Calculated properties

Calculations on Ir₂ZnB₂ (I4/mmm, no. 139) with revPBE yield an atomic volume of 11.5 Å3/atom. Experiment gives Ir2ZnB2 (I4/mmm) a volume of 11.08 Å³/atom (diffraction).

With DFT (PBEsol), we obtain for Ga2ScAlO6 (R3) (R3 order with 12% unlike pairs) an atomic volume of 9.9 Å3/atom.

Calculations on TiO₂ (P3₂21, no. 154) (biaxial ε∥ = -0.8%, (0001) plane) with PET-OMAD-S (machine-learned potential) yield an atomic volume of 19.5 Å3/atom. As measured, unstrained TiO2 (P42/mnm) has a volume of 10.41 Å³/atom (diffraction).

With DFT-LDA, we obtain for V₆PN₂ (P3̄1m, no. 162) (ordered P3̄1m structure with 33% unlike-atom pairs) an atomic volume of 11.2 Å3/atom.

Calculations on TaRu₂Ag (Fm3̄m, no. 225) (at 20 gigapascals) with DFT (PBE) yield an atomic volume of 14.6 Å3/atom.

With DFT (PBE), we obtain for AlYO3 (P3m1) an atomic volume of 12.6 Å3/atom. As measured, AlYO3 (P63/mmc) has a volume of 12.34 Å³/atom (diffraction).

Calculations on GaSc2AlN4 (P2/m) with DFT (r2SCAN) yield an atomic volume of 10.1 Å3/atom.

Calculations on Na₃VO₄ (I4̄2m, no. 121) with DFT-LDA yield an atomic volume of 14.2 Å3/atom.

With DFT (PBE), we obtain for Si₂CGe (P3m1, no. 156) (uniaxial strain ∥ [0001]: -2.25%) an atomic volume of 15.3 Å3/atom.

With PBE+U, we obtain for Eu₂NiSi₁₂ (P4/nbm, no. 125) an atomic volume of 17.5 Å3/atom.

With DFT-LDA, we obtain for epsilon-FeSi (P2₁3, no. 198) an atomic volume of 10.5 Å3/atom.

With DFT (PBEsol), we obtain for Co₆PtNi (P4/mmm, no. 123) an atomic volume of 11.1 Å3/atom.

With MACE-MPA-0+D3(BJ) (machine-learned potential), we obtain for LuGa₂AlS₆ (R3, no. 146) (biaxial ε∥ = +1.5%, (0001) plane) an atomic volume of 19.5 Å3/atom.

With PBE+U, we obtain for Gd₃Pt₇B₂ (R3̄m, no. 166) an atomic volume of 16.9 Å3/atom.

With r2SCAN+rVV10, we obtain for LaTaO₄ (P2/c, no. 13) an atomic volume of 13.7 Å3/atom. In the lab, LaTaO4 (Cmc21) shows a volume of 13.72 Å³/atom (diffraction).

With PBEsol+D3(BJ), we obtain for Al₂NP (P3m1, no. 156) an atomic volume of 14.8 Å3/atom.